Computed values

ZrTiVSi$_{6}$ (Cm)
functional: DFT-PBEsol
density of states within about 0.2 eV of the Fermi level: 0.537 states/eV per atom
shear modulus (Hill average): 97.59 GPa
Young's modulus (Hill average): 240.5 GPa
Poisson's ratio (Hill average): 0.232
longitudinal speed of sound in a polycrystal: 7.757 km/s
transverse speed of sound in a polycrystal: 4.580 km/s

LaSeO3F (P-1)
functional: r2SCAN+D4
hole mass (harmonic mean over directions): 2.218 m_e

ordered Ga$_{0.8}$Al$_{0.2}$P (I$\bar{4}$)
functional: mTASK
hole mass (harmonic mean over directions): 0.271 m_e

L12 Pt3Ag (Pm-3m), +1% uniaxial strain along [110]
functional: DFT-HSE06
volume: 15.6 Å³/atom
observed: unstrained Pt3Ag (Pm-3m): volume 14.83 Å³/atom (diffraction)

CsMgTlF$_{4}$ (I4mm)
functional: vdW-DF-cx
remark: without LO-TO splitting
highest zone-center phonon frequency: 438 cm-1

Rh2PtGa (P4/mmm)
functional: DFT-PBEsol
resistivity times mean free path, ρλ (mean over directions): 7.982 10⁻¹⁶ Ω m²
resistivity times mean free path, ρλ (in the basal plane): 8.563 10⁻¹⁶ Ω m²
resistivity times mean free path, ρλ (along c): 7.027 10⁻¹⁶ Ω m²
Poisson's ratio (Hill average): 0.342
longitudinal speed of sound in a polycrystal: 5.098 km/s
transverse speed of sound in a polycrystal: 2.498 km/s

InAl2Ga3N6 (P1)
functional: DFT-r2SCAN
mean electronic relative permittivity: 5.222
long-wavelength refractive index (mean over directions): 2.285

Li2SiSe3 (Imm2)
functional: B3LYP
bulk modulus: 31 GPa